Computed values

PBE predicts that Be2 Cu1 Ni1 in Fm-3m has a V/N of 9.3 Å³ per atom. r²SCAN+rVV10 predicts that Ac1 I5 Ra1 in P21/m has a V/N of 47.2 Å³ per atom. r2SCAN predicts that LaErAl4 in R-3m has a V/N of 20.9 Å³ per atom. r²SCAN+rVV10 predicts that Pt4H in Pm-3m has a V/N of 12.7 Å³ per atom. r2SCAN gives Ir1 Ni2 Zn2 in C2/m a V/N of 12.3 Å³ per atom. r2SCAN predicts that MAB phase Mo2AlB2 has a V/N of 11.1 Å³ per atom. r2SCAN gives Na2 O9 Si4 in P1 a V/N of 14.1 Å³ per atom. LDA gives Rb6Na2Nb2O9 in P-1 a V/N of 18.5 Å³ per atom. r2SCAN predicts that LiSmS2 in R-3m has a V/N of 21.5 Å³ per atom. r2SCAN gives As2 Ce1 Cu1 in P4/nmm a V/N of 19.9 Å³ per atom. r2SCAN gives Cu1 Ga1 in P6/mmm a V/N of 15.0 Å³ per atom. r2SCAN predicts that Ca2V2O7 in C2/m has a V/N of 14.7 Å³ per atom. HSE06+D3 gives NbBrCl in F-43m a V/N of 20.7 Å³ per atom. r2SCAN gives Ba3 I2 O5 Sc2 in I4/mmm a V/N of 21.9 Å³ per atom. PBE gives Co1 O2 in P-3m1 a V/N of 12.0 Å³ per atom. Experimentally, Co1 O2 (Cm) has a volume of 10.12 Å³/atom (diffraction). r²SCAN+rVV10 gives Cl6 Li2 Pb1 in C2 a V/N of 23.4 Å³ per atom.